Computed values

indium gallium aluminum nitride InGaAlN3 [Imm2, orthorhombic]; PBEsol+D3(BJ); calculated band gap Eg 1.19 eV
ZnPbSn2O6 [Cm]; PW91; calculated minimum direct energy gap 2.003 eV
Sr2HfRuO6 [P4/mcc], +1.2% biaxial strain in the (001) plane; DFT-PBE (remark: doubtful); total magnetic moment per atom 0.20 Bohr magnetons per atom
NbNO [I41md, tetragonal], under uniaxial strain of -1% in the [110] direction; HSE06@PBE; calculated minimum direct energy gap 2.837 eV; vs lab value: NbNO (P21/c): band gap 2.1 eV (film)
hcp Ru [P63/mmc], +2.25% biaxial strain in the (0001) plane, other dimensions held; rev-vdW-DF2 (remark: without LO-TO splitting); ω_max(Γ) 246 cm⁻¹
Sn3S2Se [P-3m1, trigonal], +5.4% [0001]/[1-100] shear strain; DFT-PBE; mean distance to the closest neighbouring atom 2.868 Å; minimum first-shell distance around S 2.851 Å; longest S bond length in the first coordination shell 2.976 Å
hafnium tin sulfide HfSnS4 [Cmmm, orthorhombic]; RPBE; D(E) averaged from about 0.2 eV below to about 0.2 eV above EF 0.064 states/eV per atom
WSi3O8 [C2, monoclinic]; DFT (LDA); calculated band gap Eg 1.12 eV
thallium gallium antimonide TlGa2Sb3 [I-4m2, tetragonal]; DFT-PBE; D(E) averaged from about 0.2 eV below to about 0.2 eV above EF 0.061 states/eV per atom
In6P3As2Sb [P1, triclinic]; r²SCAN+D3(BJ) (remark: doubtful: the gap is so narrow that the bands may be crossed or inverted); calculated minimum direct energy gap 0.092 eV
intermetallic Mn7OsRu8Sn8 [I4/mmm, tetragonal]; DFT-PBE; calculated gap between occupied and unoccupied bands at the sampled k-points (may overestimate the band gap, reported as 0 below 0.1 eV) 0.00 eV
ReSTe [R3m]; DFT (LDA); elastic tensor component C13 41.05 GPa; elastic tensor component C33 75.14 GPa; elastic tensor component C44 10.19 GPa; ν_VRH 0.326